Within rev-vdW-DF2, CdI2-type HfSe2 (-0.75% (0001) biaxial strain) is found to have an energy relative to the unstrained cell of 1.606 meV/atom and a mean in-plane stress, positive in tension of -1.081 GPa. Within DFT-r2SCAN, orthorhombic SrSnO3 in Imma, #74 is found to have a volume of 13 Å³ per atom. Measurements on SrSnO3 (Pnma) find a volume of 13.13 Å³/atom (diffraction). Within DFT (LDA), MoCl3 in R-3c (remark: not the ground state; doubtful: a missing or small moment may come from starting with too little spin, or none) is found to have a net magnetic moment of 0.0 μB per atom. orthorhombic Na2GeBr4 in Cmmm, #65 was studied in HISS+SOC, where its theoretical smallest direct gap equals 4.185 eV. Within MACE-MPA-0 (machine-learned potential), orthorhombic BaCu3O4 in Cmmm, #65 is found to have a formation energy of -1.2 eV per atom. monoclinic Cr3Mo2WB6 in C2, #5 was studied in DFT-PBEsol, where its density of states within about 0.4 eV of the Fermi level equals 0.606 states/eV per atom, its shear modulus (Hill average) equals 211.1 GPa, its Young's modulus (Hill average) equals 521.0 GPa, its Poisson's ratio (Hill average) equals 0.234, its longitudinal speed of sound in a polycrystal equals 8.246 km/s and its transverse speed of sound in a polycrystal equals 4.859 km/s. rhombohedral RbLaO2 in R-3m, #166 was studied in PET-OMAD-S (machine-learned potential), where its bulk modulus equals 89 GPa. monoclinic Nb5Ga in P2/m, #10 (-1.5% [100] uniaxial strain) was studied in DFT-PBEsol (remark: doubtful: it relaxed to a cell whose proportions differ from the given one's by over 8%), where its lowest optical phonon at the zone centre (negative if imaginary) equals 99.70 cm⁻¹.